* Ag2PtCl6 (R-3): HSE computed band gap 2.78 eV
* tetragonal ZrO2: HSE computed band gap 5.71 eV; vs measured: band gap = 5.8 eV (tetragonal)
* Li4CuAl3O8 (R-3m): r²SCAN computed band gap 1.10 eV
* C10H12O2 (P-1): HSE computed band gap 6.39 eV
* Cs2ZnSe2 (Ibam): HSE computed band gap 3.25 eV
* Rb2K2RhO4 (C2/m): HSE computed band gap 2.57 eV
* NaLi3Pa4O12 (Im-3): HSE computed band gap 5.03 eV
* YHBrCl (P-6m2): HSE computed band gap 4.89 eV
* LiMoS2 (P-1): HSE computed band gap 1.63 eV
* ZnGa2GeN4 (I-42m): r²SCAN computed band gap 2.09 eV; vs measured: ZnGa2GeN4 (alloy, P63mc): band gap = 3.02 eV
* Zr8Al (I4/mmm): r²SCAN computed band gap 0.00 eV
* CsKPaCl6 (P-31c): HSE computed band gap 3.44 eV
* Li3NpSb2Se6 (C2/m): HSE computed band gap 1.84 eV
* NaTlSiO4 (Pnma): HSE computed band gap 2.90 eV
* ordered LaSb0.25P0.75 (Pmmm): HSE computed band gap 0.00 eV
* HoBi(AsO4)2 (I-4m2): r²SCAN (remark: 4f levels left out) computed band gap 3.88 eV